First-principles data

crystal	space group	case	expt.	functional	remark	atomic volume [Å3/atom]
CoNiCu2	P3m1	-	-	EAM (force field)	-	11.5
SiO2	C2	at p = 2.5 GPa	SiO2 (P3221) at ambient pressure: volume 12.56 Å³/atom (diffraction)	PET-OMat-S+D3(BJ) (machine-learned potential)	-	16.3
Ag2HgSiTe4	I-42m	-	-	SevenNet-0 (machine-learned potential)	-	32.5
2H-InAs	-	-1.2% (11-20) biaxial strain	unstrained InAs (F-43m): volume 27.79 Å³/atom (diffraction)	SevenNet-l3i5 (machine-learned potential)	-	29.2
rock salt ScN	-	-	volume 11.46 Å³/atom (diffraction)	DFT-PBEsol	doubtful	11.1
Bi4O4TeSe	Cmmm	uniaxial strain ε = -1% along [010]	-	DFT-r2SCAN	-	19.4
AlB2P3	Fmm2	-	-	rev-vdW-DF2	-	19.0
InGaAlN3	Cm	-	-	PET-OMat-S+D3(BJ) (machine-learned potential)	-	12.4
K3ClI2	P-3m1	-2.4% (11-20) biaxial strain	-	DFT-PBEsol	-	37.4
alpha-WSi2	-	-0.5% (100) biaxial strain	unstrained WSi2 (I4/mmm): volume 13.48 Å³/atom (diffraction)	DFT-PBEsol	-	13.3
ZnTe	P6_3mc	-	ZnTe (F-43m): volume 28.08 Å³/atom (diffraction)	RPBE	-	30.6
Sr2MnAl3O8	P21	-	-	PBE+U	-	14.3
RuIr2Si6	P-3m1	-	-	MACE-MPA-0 (machine-learned potential)	-	15.6
TiVSi4	Amm2	-	-	DFT-r2SCAN	-	13.5
B6P	R-3m	-	-	MACE-MPA-0 (machine-learned potential)	-	9.0
CrMoRu6	Pmm2	-	-	PET-OMat-S (machine-learned potential)	-	13.8